First-principles data

DFT-PBE run on rutile GeO2 finished: calculated VBM–CBM gap = 1.1 eV [expt.: band gap = 4.68 eV (rutile, 10 K, optical absorption)]
revPBE run on wurtzite SeZn finished: calculated VBM–CBM gap = 1.5 eV [expt.: band gap = 2.8 eV (wurtzite, 0 K, direct)]
HSE06@PBE run on villiaumite (FNa) finished: calculated VBM–CBM gap = 8.5 eV [expt.: band gap = 11.5 eV]
GLLB-SC run on rhombohedral GeTe, biaxially strained by -1% in the (0001) plane finished: calculated VBM–CBM gap = 0.8 eV [expt.: unstrained GeTe (distorted rock salt, R3m): band gap = 0.6 eV]
DFT-PBEsol run on PdSiTi (space group #216) finished: calculated VBM–CBM gap = 0.8 eV
DFT-PBEsol run on PtRh (space group #164) finished: calculated VBM–CBM gap = 0.0 eV
DFT-r2SCAN run on Pt2Si (space group I4/mmm), at 8 GPa finished: calculated VBM–CBM gap = 0.0 eV
PBE0@PBE run on rutile-type O2Si, pressurized to 5 GPa finished: calculated VBM–CBM gap = 8.5 eV [expt.: O2Si (P42/mnm) at ambient pressure: optical gap = 8.75 eV (single crystal, 290 K, optical absorption threshold)]
DFT-PBE run on Au2InSb (space group #187) finished: calculated VBM–CBM gap = 0.0 eV
GW (G0W0@PBE) run on Ge5Si (space group P3m1) (remark: doubtful: the step to a band edge, which was taken from another method's bands, may not hold here) finished: calculated VBM–CBM gap = 0.6 eV
HSE06@PBE run on 2H-GaP finished: calculated VBM–CBM gap = 2.2 eV [expt.: GaP (P63mc): band gap = 2.19 eV (nanostructure, film, 10 K, photoluminescence excitation)]
B3LYP run on CuS2Sc (space group #156), uniaxial strain ∥ [0001]: +1.6% finished: calculated VBM–CBM gap = 2.0 eV [expt.: unstrained CuS2Sc (P3m1): band gap = 2.05 eV (powder, diffuse reflection spectroscopy)]